Computed values

## Mo8Pd (space group I4/mmm)
r2SCAN results
DOS within ~0.2 eV of EF: 0.894 states/eV per atom
VRH shear modulus G: 82.64 GPa
Young's modulus (Voigt–Reuss–Hill average): 223.6 GPa
elastic stiffness c11: 359.9 GPa
elastic stiffness c12: 211.5 GPa
elastic stiffness c13: 177.7 GPa

## L10 FePt (space group P4/mmm), lattice parameters set to RuPt values
r²SCAN+rVV10 results
DOS within ~0.2 eV of EF: 0.589 states/eV per atom
average vF: 5.775 10⁵ m/s
spin polarization near EF: -49.47 %
largest local magnetic moment (spin contribution): 3.290 μB
expt.: FePt (P4/mmm): ordered moment = 2.8 μB (for Fe, by neutron diffraction, on a bulk sample)

## Ta3Ru4Cu (space group Pmmm), under uniaxial strain of +4.5% in the [001] direction
PBEsol results
DOS within ~0.2 eV of EF: 0.381 states/eV per atom
strain energy per atom: 20.84 meV atom⁻¹
uniaxial stress σ (positive in tension): 10.19 GPa

## Pt3S (space group Cmcm)
HSE06 results
DOS within ~0.2 eV of EF: 0.381 states/eV per atom

## TiAgB (space group Cmcm)
HSE06 results
DOS within ~0.2 eV of EF: 0.317 states/eV per atom

## Ru2Ni (space group P-3m1), biaxially strained by +0.8% in the (0001) plane
HISS results
DOS within ~0.2 eV of EF: 0.889 states/eV per atom
average vF: 5.452 10⁵ m/s

## Ti3RuCN3 (space group R3m), lattice parameters set to Ti3NbCN3 values
LDA results
DOS within ~0.2 eV of EF: 0.508 states/eV per atom

## InGa3AsSb3 (space group R3m), biaxially strained by -1.5% in the (0001) plane
PBEsol results
DOS within ~0.2 eV of EF: 0.070 states/eV per atom
strain energy per atom: 4.476 meV atom⁻¹
mean in-plane stress σ∥ (positive = tensile): -1.688 GPa